Calculated properties

Within PBE, a two-dimensional structure of PtSn2VS8 (in-plane εxx = εyy = -0.8%) is found to have a density of states within about 0.2 eV of the Fermi energy of 0.261 states/eV per atom, a spin polarization near the Fermi level of 99.83 % and a highest spin moment of any atom of 0.926 μB.
NbMoSe4 (P-6m2) (+0.75% biaxial strain in the (0001) plane) was studied in rev-vdW-DF2, where its average volume per atom equals 21.5 Å3/atom.
rhombohedral MoS2 (+1.6% uniaxial deformation along [11-20]) was studied in r2SCAN+rVV10, where its calculated band gap Eg equals 0.90 eV.
In3GaAl2N6 (P3m1) was studied in r2SCAN, where its average volume per atom equals 13.1 Å3/atom.
SiO2 (Cc) (at a pressure of 4 GPa) was studied in PBEsol, where its calculated Eg (direct) equals 5.842 eV. As measured, SiO2 (P42/mnm) at ambient pressure has an optical gap of 8.75 eV (single crystal, 290 K, optical absorption threshold).
Cr2NF2Cl (Pmmm) was studied in SevenNet-0 (machine-learned potential), where its Voigt–Reuss–Hill shear modulus equals 40.63 GPa, its Hill-averaged Young's modulus equals 106.8 GPa, its isotropic Poisson ratio (VRH) equals 0.315, its polycrystalline longitudinal elastic wave velocity vl equals 6.224 km/s, its polycrystalline shear wave velocity equals 3.236 km/s and its θD from the mean sound velocity equals 451.1 K.
Within PBE, Ga2AlSb3 (P3m1) (+1.6% biaxial strain in the (0001) plane) is found to have a unit-cell edge length a of 4.453 Å, a length of lattice vector c of 21.57 Å, a D_calc of 4.766 g/cc, a mean NN distance of 2.709 Å, a shortest bond length from Sb to its first coordination sphere of 2.704 Å and a maximum first-shell bond length around antimony of 2.720 Å.
Within rev-vdW-DF2, half-Heusler CoTiSb (at a pressure of 6 GPa) (remark: doubtful) is found to have a harmonic average of the effective mass of holes over crystal directions of 0.778 mₑ. Measurements on CoTiSb (half-Heusler C1b, F-43m) at ambient pressure find a hole mass of 0.59 m_e (single crystal, light holes, ARPES).
Within r2SCAN, Sn2CuAg2Ni3 (Pmm2) ((001) plane strained biaxially by +3%) is found to have a unit-cell edge length a of 4.297 Å, a lattice constant b of 4.354 Å, a length of lattice vector c of 6.347 Å, a D_calc of 9.687 g/cc, a mean NN distance of 2.611 Å and a shortest bond length from Ag to its first coordination sphere of 2.692 Å.
Within SevenNet-l3i5 (machine-learned potential), ZnSiO3 (Cm) is found to have an average volume per atom of 10.8 Å3/atom. Measurements on ZnSiO3 (C2/c) find a volume of 11.05 Å³/atom (diffraction).
Within MACE-MPA-0+D3(BJ) (machine-learned potential), AlGaLi2O4 (Pc) ((001) plane strained biaxially by +3%) is found to have an average volume per atom of 11.0 Å3/atom.
Within PBE0@PBE, BN (F-43m) (at a pressure of 4.5 GPa) is found to have a calculated band gap Eg of 6.51 eV. In the lab, BN (zincblende, F-43m) at ambient pressure shows a band gap of 6.4 eV (300 K).
Within rSCAN, Zr2BiNaO6 (P4/mmm) (remark: doubtful) is found to have a harmonic average of the effective mass of holes over crystal directions of 1.661 mₑ.
ordered PbS0.2Te0.8 (I4/mmm) was studied in r2SCAN, where its average volume per atom equals 33.2 Å3/atom.
Within r2SCAN, Cr2WNbN2 (P4/nmm) is found to have a density of states within about 0.4 eV of the Fermi energy of 0.382 states/eV per atom.
Within CHGNet 0.3.0 (machine-learned potential), rutile HfO2 (P42/mnm) (at 6 GPa) is found to have an average volume per atom of 12.4 Å3/atom. As measured, HfO2 (P21/c) at ambient pressure has a volume of 11.53 Å³/atom (diffraction).
Nb3MoS7Se (P3m1) was studied in GFN1-xTB (tight binding), where its density of states within about 0.4 eV of the Fermi energy equals 0.726 states/eV per atom.
Zr2TiC (P63/mmc) (+1.6% biaxial strain in the (0001) plane, other dimensions held) was studied in PET-OMat-S (machine-learned potential), where its ΔE vs. the undeformed cell equals 8.427 meV per atom and its direction-averaged in-plane stress σip (positive for tension) equals 4.698 GPa.
Within r2SCAN+rVV10, ordered WS1.75Se0.25 (P3m1) is found to have an average volume per atom of 18.4 Å3/atom.
SnSrS3 (R3m) was studied in PBEsol, where its formation enthalpy equals -0.82 eV atom⁻¹.
A two-dimensional structure of SnI2 was studied in MS2, where its electron affinity (EA) equals 3.77 eV.
Within MACE-MPA-0 (machine-learned potential), Ni3PdPt4Si8 (Pm) is found to have a formation enthalpy of -0.60 eV atom⁻¹.
rutile ZnF2 (P42/mnm) was studied in r2SCAN, where its electron band mass equals 0.45 mₑ.
CrMoW2N4 (P-3m1) was studied in r2SCAN (remark: doubtful), where its density of states within about 0.2 eV of the Fermi energy equals 0.421 states/eV per atom.